DFT results

In<sub>3</sub>Ga<sub>2</sub>P<sub>4</sub>Sb (Cm), [100]–[010] shear strain: +2.25% by PBEsol -> lowest optical phonon frequency at Γ (imaginary shown as negative) 53.71 cm⁻¹
LuAP (P2<sub>1</sub>/m) by LDA -> lowest optical phonon frequency at Γ (imaginary shown as negative) 81.19 cm⁻¹
NbHfCN (I-4m2) by MACE-MPA-0 (machine-learned potential) -> lowest optical phonon frequency at Γ (imaginary shown as negative) 129.7 cm⁻¹
KNaPH (P3m1) by WC -> lowest optical phonon frequency at Γ (imaginary shown as negative) 77.21 cm⁻¹
Sn<sub>4</sub>CGe<sub>3</sub> (P-4m2) by GFN1-xTB (tight binding) -> lowest optical phonon frequency at Γ (imaginary shown as negative) 18.24 cm⁻¹
RbGeP (R3m) by PET-OMAD-S (machine-learned potential) -> lowest optical phonon frequency at Γ (imaginary shown as negative) 73.52 cm⁻¹
Sc3Se2P2 (C2/m) by r²SCAN -> lowest optical phonon frequency at Γ (imaginary shown as negative) 100.8 cm⁻¹
Sc<sub>2</sub>GeTe (R3m) by PET-MAD-S 1.6 (machine-learned potential) -> lowest optical phonon frequency at Γ (imaginary shown as negative) 112.0 cm⁻¹
SiBiSe<sub>3</sub> (P-31m), same cell size and shape as SiBiTe<sub>3</sub> by LDA -> lowest optical phonon frequency at Γ (imaginary shown as negative) 37.55 cm⁻¹
Ta<sub>5</sub>W (C2/m) by r²SCAN -> lowest optical phonon frequency at Γ (imaginary shown as negative) 104.6 cm⁻¹
Li2O (Fm-3m), +1.5% uniaxial strain along [001] by r²SCAN -> lowest optical phonon frequency at Γ (imaginary shown as negative) 448.5 cm⁻¹, direction-averaged optical dielectric constant 2.738, orientationally averaged refractive index in the long-wavelength limit 1.655, birefringence Δn (n<sub>e</sub> − n<sub>o</sub>) -0.002 [expt.: unstrained Li2O (Fm-3m): electronic permittivity 2.68 (infrared reflectivity), refractive index 1.644 (at 589 nm, handbook value)]
LuCo<sub>2</sub>Ge<sub>2</sub> (I4/mmm) by BLYP -> lowest optical phonon frequency at Γ (imaginary shown as negative) 82.70 cm⁻¹